Computed values

[PET-OMat-S (machine-learned potential)] Al2Se2Te [I41md], pressurized to 8 GPa: volume = 23.7 Å³ per atom
[rVV10] RhPdZnAl [P4mm], -1.5% uniaxial strain along [110] (remark: doubtful: this method may have relaxed the cell to another structure than the given one): volume = 14.3 Å³ per atom
[DFT (r2SCAN)] Na2AcYTe3S [Pm]: volume = 32.8 Å³ per atom
[DFT-PBEsol] hexagonal-diamond germanium [P63/mmc], under uniaxial strain of -1% in the [1-100] direction: volume = 22.8 Å³ per atom [expt.: unstrained Ge (Fd-3m): volume = 22.63 Å³/atom (diffraction)]
[DFT-PBEsol] Sn2Si [P-3m1]: volume = 29.4 Å³ per atom
[PET-OMAD-S (machine-learned potential)] Ga5In3N8 [P3m1]: volume = 12.9 Å³ per atom
[vdW-DF-C09] half-Heusler TiIrAs: volume = 17.1 Å³ per atom
[DFT-PBEsol] vanadium diboride [R-3m], under uniaxial strain of +1.6% in the [0001] direction: volume = 8.3 Å³ per atom [expt.: unstrained VB2 (P6/mmm): volume = 7.93 Å³/atom (295 K, diffraction)]
[PET-MAD-S 1.6 (machine-learned potential)] Na2InScS4 [P-3m1]: volume = 20.9 Å³ per atom
[hybrid DFT (HSE06)] ZrNbP2 [R3m]: volume = 17.0 Å³ per atom
[MACE-MPA-0 (machine-learned potential)] MnFeB2 [Amm2]: volume = 7.8 Å³ per atom
[DFT (LDA)] Mg2Rh6C [Fm-3m]: volume = 13.0 Å³ per atom
[DFT-PBEsol] Au2AgIn [C2/m]: volume = 17.8 Å³ per atom
[SevenNet-l3i5 (machine-learned potential)] Y3RhIn2Al3 [P-62m]: volume = 21.9 Å³ per atom
[r2SCAN+D3(BJ)] TeBr3 [Cm], at 0.5 GPa: volume = 33.1 Å³ per atom
[MACE-MPA-0 (machine-learned potential)] CdHgZn2S4 [R3m]: volume = 23.3 Å³ per atom
[DFT (r2SCAN)] Sc3ZnO [P63/m]: volume = 16.7 Å³ per atom
[DFT (r2SCAN)] K2CN2 [C2/m]: volume = 17.9 Å³ per atom
[PET-OMat-S (machine-learned potential)] CdZn7S5Se3 [P3m1]: volume = 22.2 Å³ per atom
[vdW-DF2] Zr2MoPd [P4/mmm]: volume = 20.0 Å³ per atom
[DFT-PBEsol] HfAuZn2 [F-43m]: volume = 16.3 Å³ per atom
[rVV10] Mo2SSeTe2 [R3m], (0001)-plane biaxial strain: +2.4%: volume = 23.6 Å³ per atom
[SOGGA11] Ti4Ni4In2BiSb [I-4], (001)-plane biaxial strain: -1%: volume = 18.4 Å³ per atom
[hybrid DFT (HSE06)] Y2Fe4Si3Ge [Amm2], (001)-plane biaxial strain: -2.4%: volume = 14.4 Å³ per atom
[MS2] titanium digermanide [I4/mmm]: volume = 15.8 Å³ per atom [expt.: TiGe2 (Fddd): volume = 15.97 Å³/atom (diffraction)]
[DFT (r2SCAN)] Nb4Mo3Ru [Pmmm]: volume = 16.4 Å³ per atom
[DFT-PBEsol] MgZnSe2 [R-3m], (10-10)-plane biaxial strain: -3.6%: volume = 18.5 Å³ per atom
[r2SCAN+rVV10] Cd6SSe2Te3 [Pm]: volume = 30.7 Å³ per atom
[DFT-PBEsol] Cd2Zn3Se3TeS [Cm]: volume = 24.8 Å³ per atom
[DFT (r2SCAN)] Mg3Sc4Al [P4/mmm]: volume = 22.2 Å³ per atom
[DFT (r2SCAN)] ScAlN2 [R-3m], pressurized to 10 GPa: volume = 9.5 Å³ per atom
[EAM (force field)] Ti2WNi [P4/mmm] (remark: doubtful: it relaxed to a cell whose proportions differ from the given one's by over 8%): volume = 15.6 Å³ per atom